Ca2LaTi2N5 in I4/mmm by r2SCAN -> mean atomic volume 14.5 A^3/atom
Ta2Se5 in R-3m by r2SCAN+rVV10 -> mean atomic volume 22.3 A^3/atom
Rh2MnAl in P4/mmm by r2SCAN -> mean atomic volume 13.6 A^3/atom
Mg4BeSi5F30 in P-1 by r2SCAN -> mean atomic volume 10.7 A^3/atom
Ni2GaAlS5 in C2/m by r2SCAN+rVV10 -> mean atomic volume 16.6 A^3/atom
Ti5Nb2Mn9Zn2 in P1 by r2SCAN -> mean atomic volume 14.9 A^3/atom
BaFeSn in Cmcm by r2SCAN -> mean atomic volume 30.1 A^3/atom
FeAuSe2 in Ibam by r2SCAN+rVV10 -> mean atomic volume 22.6 A^3/atom
ZrV2O5 in Cmcm by r2SCAN+U -> mean atomic volume 12.3 A^3/atom
SrCuO2 in P6/mmm by r2SCAN+U -> mean atomic volume 16.0 A^3/atom
Pt2GaB2 in Pmmn by r2SCAN -> mean atomic volume 12.4 A^3/atom
Sn29Si5 in F-43m by r2SCAN -> mean atomic volume 37.5 A^3/atom
bismuth selenide in P2_1/c by r2SCAN+D4 -> mean atomic volume 28.8 A^3/atom; vs experimental value: Bi2Se3 (R-3m): volume 28.38 Å³/atom (diffraction)
Sn4O5F6 in Cmmm by HSE06 -> mean atomic volume 15.1 A^3/atom
Hf3Nb2Fe5Sb5 in Imm2 by r2SCAN -> mean atomic volume 18.4 A^3/atom
Ti2MoN4 in Pnnm by r2SCAN -> mean atomic volume 10.5 A^3/atom
Pt2CrO7 in Pm by r2SCAN+rVV10 -> mean atomic volume 10.8 A^3/atom
Ta3Sn in Pm-3n by r2SCAN -> mean atomic volume 18.5 A^3/atom; vs experimental value: volume 18.36 Å³/atom (diffraction)
boron phosphate in C222_1 by r2SCAN -> mean atomic volume 10.2 A^3/atom; vs experimental value: BPO4 (P3121): volume 9.48 Å³/atom (diffraction)
Ir2Au3 in I4/mmm by r2SCAN -> mean atomic volume 16.2 A^3/atom
MnRu3Ge6 in Pcc2 by r2SCAN -> mean atomic volume 15.3 A^3/atom
BaNi2TiO6 in C2/m by r2SCAN+U -> mean atomic volume 11.6 A^3/atom
Y2Zn2O5 in C2/m by r2SCAN -> mean atomic volume 14.1 A^3/atom
CsNa2YAl2V8Si14O46 in P1 by r2SCAN+U+rVV10 -> mean atomic volume 17.3 A^3/atom